Simulation summary

## chromium tantalum nitride (CrTaN2) [Cm, #8], (010) facet, 4.1 Å thick layer
r2SCAN meta-GGA results
remark: not the ground state; doubtful
work function: 3.47 eV

## Pd-Ni compound PdNi3 [Pmmn, #59], (100) facet, 4.1 Å thick layer
DFT (PBEsol) results
density of states within about 0.2 eV of the Fermi level: 1.849 states/eV per atom
spin polarisation near the Fermi level: -78.98 %
largest spin moment on one atom: 0.747 μB

## indium gallium magnesium oxide (InGaMgO4) [R3m, #160], neutral Ga self-interstitial (Ga_i), 28-atom supercell
DFT-LDA results
largest shift of a host atom: 1.150 Å

## α-quartz SiO2 [P3_221, #154]
DFT (PBE) results
volume: 13.4 Å³/atom
expt.: volume = 12.58 Å³/atom (diffraction)

## Rh-Co compound RhCo [P-6m2, #187]
PET-OMat-S (machine-learned potential) results
elastic constant C44: 90.14 GPa

## In3As2Sb (11-20) surface [P3m1, #156], 4.4 Å thick layer
HSE03 results
ionization energy: 5.27 eV

## B1 InN (001) surface, 7.1 Å thick layer
PET-OMAD-S (machine-learned potential) results
surface energy: 0.83 J/m2

## magnesium cadmium zinc oxide (MgCdZnO3) [P3m1, #156], P on the O site (P_O) (next to 3 Cd and 3 Zn), 1 of 12 replaced
DFT (PBEsol) results
substitution energy: 4.73 eV

## rutile-type RuO2 (001) surface, 10.8 Å thick layer
DFT (PBE) results
remark: doubtful: it includes the strain energy of another functional's geometry
surface energy: 1.74 J/m2

## Ni-Ga-Al compound Ni2GaAl [Fm-3m, #225], (110) facet, 8.1 Å thick layer
DFT (PBEsol) results
surface energy: 1.57 J/m2

## B2 RuAl [Pm-3m]
DFT-LDA results
density of states within about 0.2 eV of the Fermi level: 0.802 states/eV per atom
mean Fermi velocity: 5.525 10⁵ m/s

## BaMg2Bi2 [P-3m1], under +1.5% of biaxial strain in the (0001) plane
r²SCAN+D4 results
calculated widest gap near the Fermi level: 0.885 eV
calculated gap between filled and empty levels: 0.885 eV

## calcium iodide (CaI2) [Pnnm, #58], (001) facet, 4.5 Å thick layer
DFT-LDA results
ionization energy: 6.91 eV

## α-SnO [P4/nmm, #129]
PBE+D3(BJ) results
volume: 17.5 Å³/atom
expt.: volume = 17.48 Å³/atom (diffraction)

## Mg-Ni compound Mg2Ni [I4/mcm, #140]
MACE-MPA-0 (machine-learned potential) results
volume: 17.4 Å³/atom
expt.: Mg2Ni (P6222): volume = 17.25 Å³/atom (diffraction)

## LiNbO2 [P63/mmc]
r²SCANh results
calculated widest gap near the Fermi level: 2.433 eV
calculated gap between filled and empty levels: 2.433 eV

## thallium indium aluminum bromide (TlInAl2Br8) [P-1, #2], ultrathin sheet, number of layers: 1
rev-vdW-DF2 results
hole mass (harmonic mean over directions): 0.657 m_e

## MoW2O9 [Cmmm]
DFT (PBE) results
shear modulus (Hill average): 109.9 GPa
Young's modulus (Hill average): 271.7 GPa
highest zone-centre vibration of the computed cell: 935.3 cm⁻¹
Poisson's ratio (Hill average): 0.236
longitudinal speed of sound in a polycrystal: 7.600 km/s
transverse speed of sound in a polycrystal: 4.467 km/s

## GeIn2Te4, neutral In vacancy defect (Vac_In) in a sheet, 28-atom supercell
r2SCAN meta-GGA results
density of states within about 0.4 eV of the Fermi level: 0.365 states/eV per atom

## GeSi9 [Cm, #8], Co on the Si site (Co_Si) (site 8 of 9), 1 of 27 replaced
GFN1-xTB (tight binding) results
calculated gap between filled and empty levels: 0.000 eV

## zirconium titanium tin selenide (ZrTiSnSe6), ultrathin sheet
DFT (PBEsol) results
density of states within about 0.4 eV of the Fermi level: 0.189 states/eV per atom

## Ga4AlP2As3 [Cm], Se substituting for As (site 2 of 3), 1 in 9
DFT-LDA results
lattice constant a: 6.841 Å
lattice constant b: 3.939 Å
lattice constant c: 16.06 Å
mean distance from the doped site to its 4 nearest neighbours: 2.516 Å
change in volume per atom: 1.092 %

## HfGeTe4 [Cmc2_1, #36], neutral Ge self-interstitial (Ge_i), relative to the pure elements, supercell of 36 atoms
PBE+D3(BJ) results
remark: doubtful
defect formation energy: 1.81 eV

## V2Bi2O7Cl [P1, #1], pair in the far arrangement
r2SCAN meta-GGA results
lattice constant a: 7.043 Å
lattice constant b: 7.148 Å
lattice constant c: 7.679 Å
shortest distance between the two Cl atoms: 4.041 Å

## alpha-GeSe, ultrathin sheet, number of layers: 1
GLLB-SC results
remark: doubtful
hole mass (harmonic mean over directions): 0.189 m_e

## SnSiGe2 [R3m], In substituting for Si (site 2 of 2), 1 in 8
DFT-LDA results
remark: doubtful: it includes the strain energy of another functional's geometry
substitution energy: 0.29 eV

## Sn2Ge4Te3Se3 [Cm, #8]
HSE03 results
calculated band gap: 0.38 eV

## Cd3SSe2 [Cm], neutral Cd vacancy (site 6 of 6), 36-atom cell, from the pure elements
r2SCAN meta-GGA results
defect formation energy: 4.12 eV

## AlInAsSb [Pmm2, #25], neutral antisite In on the Sb sublattice (In_Sb), 32-atom supercell
DFT (PBE) results
mean outward shift of the defect site's first shell of neighbours: -0.016 Å
largest shift of a host atom: 0.375 Å

## Ga2AlB3N3As3 [P-62m, #189]
optB88-vdW results
mean electron mass: 0.30 m_e

## Ba-Au compound Ba3Au2 [R-3, #148], neutral C interstitial defect (C_i), 30-atom supercell
DFT (PBEsol) results
density of states within about 0.4 eV of the Fermi level: 0.793 states/eV per atom

## Zr2GeSiO8 [I-4, #82], Ta on the Zr site (Ta_Zr) (site 2 of 2), 1 of 4 replaced
r2SCAN meta-GGA results
calculated widest gap near the Fermi level: 3.311 eV
calculated gap between filled and empty levels: 0.831 eV